Q: What does HSE06@PBE give for CdMgSSe (space group Pmm2, no. 25) (-1% uniaxial strain along [010])?
A: The calculated band gap is 2.58 eV.

Task: estimate the DFT (PBE) result for a sheet of ScSbSeTe2 (+2.4% biaxial strain in its plane).
Answer: calculated band gap 0.72 eV

Q: What does DFT (PBE) give for NiPdCoFe (space group Pmmm, no. 47) (+2.4% shear strain between [001] and [100])?
A: The calculated band gap is 0.00 eV.

Task: estimate the r2SCAN meta-GGA result for VTaTiSi$_{6}$ (space group P2, no. 3) (-2% biaxial strain in the (001) plane).
Answer: calculated band gap 0.00 eV

Task: estimate the WC result for hexagonal molybdenum phosphide (at 2.5 GPa).
Answer: calculated band gap 0.00 eV
In experiments on MoP (P-6m2) at ambient pressure, the band gap is 0 eV (a metal, no gap).

Task: estimate the GW (G0W0 from PBEsol) result for orthorhombic BTO (+3.6% biaxial strain in the (001) plane).
Answer: calculated band gap 3.64 eV
Experiment gives unstrained BaTiO3 (perovskite, P4mm) a band gap of 3.3 eV (approximate).

Task: estimate the PBEsol+D3(BJ) result for SiSe2 (space group Ibam) (on the lattice of SiS2).
Answer: calculated band gap 0.96 eV
In experiments on unstrained SiSe2 (phase not stated), the band gap is 2.4 eV.

Q: What does HSE06 hybrid DFT give for WS$_{2}$ (tungsten disulfide) (space group P6$_{3}$/mmc, no. 194) (+3.6% biaxial strain in the (0001) plane)?
A: The calculated band gap is 1.00 eV.
As measured, unstrained WS2 (2H, P63/mmc) has a band gap of 1.35 eV (single crystal, 300 K, indirect, optical absorption).

Q: What does DFT-LDA give for 4H-SiC (space group P63mc) (-2.4% biaxial strain in the (0001) plane)?
A: The calculated band gap is 1.97 eV.
As measured, unstrained SiC (4H, P63mc) has a band gap of 3.3 eV.

Q: What does DFT (PBE) give for ordered MgS$_{0.5}$Te$_{0.5}$ (space group P4/mmm, no. 123)?
A: The calculated band gap is 0.98 eV.

Task: estimate the HSE06 hybrid DFT result for AlAs (aluminum arsenide) (on the lattice of AlP).
Answer: calculated band gap 1.99 eV
In experiments on unstrained AlAs (F-43m), the band gap is 2.15 eV (300 K).

Task: estimate the HSE06 hybrid DFT result for Cs$_{6}$OCl$_{4}$ (space group R-3c, no. 167) (+2% biaxial strain in the (0001) plane).
Answer: calculated band gap 3.01 eV

Q: What does HSE06 hybrid DFT give for Al$_{2}$Ga$_{2}$SbAs$_{3}$ (space group Amm2, no. 38)?
A: The calculated band gap is 1.16 eV.

Task: estimate the vdW-DF result for LiAsCr$_{4}$O$_{8}$ (space group I-4m2, no. 119).
Answer: calculated band gap 0.96 eV

Task: estimate the DFT (PBEsol) result for Al$_{2}$BiLaO$_{6}$ (space group P4$_{2}$/mcm, no. 132).
Answer: calculated band gap 2.85 eV

Task: estimate the PBE0@PBE result for Zr$_{2}$PbBaO$_{6}$ (space group Pmm2, no. 25) (+1.6% uniaxial strain along [001], other dimensions held).
Answer: calculated band gap 5.62 eV

Task: estimate the r2SCAN meta-GGA result for ZnTe (zinc telluride).
Answer: calculated band gap 1.80 eV
Experimentally, it has a band gap of 2.26 eV (298 K).

Task: estimate the revPBE+D3(BJ) result for Ga$_{4}$NP$_{3}$ (space group P-4m2, no. 115) (+2.25% shear strain between [100] and [001]).
Answer: calculated band gap 0.60 eV

Task: estimate the r2SCAN meta-GGA result for B2 ZrRu (space group Pm-3m) (+1.2% biaxial strain in the (001) plane).
Answer: calculated band gap 0.00 eV

Task: estimate the PBE+rVV10L result for CdCl2-type cobalt(II) chloride (+1.6% uniaxial strain along [11-20], other dimensions held).
Answer: calculated band gap 0.39 eV
In the lab, unstrained CoCl2 (R-3m) shows an optical gap of 3.35 eV (single crystal, charge-transfer absorption edge).

Q: What does HSE06@PBE give for a free-standing 2D crystal of PdPtSe$_{2}$S$_{2}$ (+1% uniaxial strain along a shortest lattice vector)?
A: The calculated band gap is 2.10 eV.

Task: estimate the AM05 result for YAgMg (space group P-62m) (on the lattice of YAgGe).
Answer: calculated band gap 0.00 eV

Q: What does optB88-vdW give for polar orthorhombic zirconium dioxide?
A: The calculated band gap is 3.72 eV.
In experiments on ZrO2 (phase not stated), the band gap is 5.8 eV (gate oxide).

Task: estimate the DFT (PBE) result for WNb (space group R-3m, no. 166) (at 12 GPa).
Answer: calculated band gap 0.00 eV